Computed values

| Compound | Space group | Case | lab value | Functional | Result |
|---|---|---|---|---|---|
| PtNiSi | P3m1, #156 | +3.6% uniaxial deformation along [11̄00], cell otherwise fixed | - | DFT (PBEsol) | mean density of states in a window of roughly ±0.2 eV centred on EF 0.429 states/eV per atom; orientationally averaged unscreened plasma frequency 5.229 eV; directionally averaged resistivity–mean free path product 11.10 10⁻¹⁶ Ω m²; elastic strain energy 15.67 meV/atom; longitudinal stress in uniaxial tension (+) or compression (−) 10.11 GPa |
| rutile-type ZrO₂ | P4₂/mnm, #136 | - | ZrO2 (P21/c): volume 11.72 Å³/atom (diffraction) | PET-OMat-S (machine-learned potential) | volume per atom 13.1 Å³ per atom |
| Ba2CaTe3 | P-3m1 | - | - | DFT (PBEsol) | directional harmonic mean hole mass ⟨1/mh*⟩⁻¹ 0.364 m₀; VRH shear modulus G 19.30 GPa; VRH Young's modulus 48.81 GPa; C11 57.74 GPa; C12 18.98 GPa |
| Ti₂SSeTe₂ | P3m1, #156 | - | - | rVV10 | compression modulus 34 GPa |
| Ca₂GaNbO₆ | I4/m, #87 | - | - | r2SCAN meta-GGA | heat of formation -2.94 eV atom⁻¹ |
| BaSr₂CaSe₄ | P2/m, #10 | - | - | rev-vdW-DF2 | directional harmonic mean hole mass ⟨1/mh*⟩⁻¹ 0.398 m₀; VRH shear modulus G 28.42 GPa; VRH Young's modulus 69.97 GPa; ν (Hill average) 0.231; longitudinal sound velocity vl (polycrystalline) 4.288 km/s |
| HfAuAl | F4̄3m, #216 | - | - | rev-vdW-DF2 | heat of formation -0.59 eV atom⁻¹ |
| K₂YBiSe₃S | Pm, #6 | - | - | PET-OMat-S (machine-learned potential) | volume per atom 29.6 Å³ per atom |
| KRb2YI6 | R-3 | - | - | TPSSh | enthalpy of mixing ΔH_mix from the R3̄ end members Rb₃YI₆ and K₃YI₆ -1.748 meV/atom |
| MgRuAs | P4/nmm, #129 | - | - | rMS-RPBEl | mean density of states in a window of roughly ±0.2 eV centred on EF 0.560 states/eV per atom |
| FeScF₆ | R3̄, #148 | at the lattice parameters of FeAuF₆ | - | HSE06 hybrid DFT | magnetization M 0.62 μ_B/atom |
| PdAgO₂ | Pmmm, #47 | - | - | DFT-LDA | mean density of states in a window of roughly ±0.4 eV centred on EF 0.402 states/eV per atom |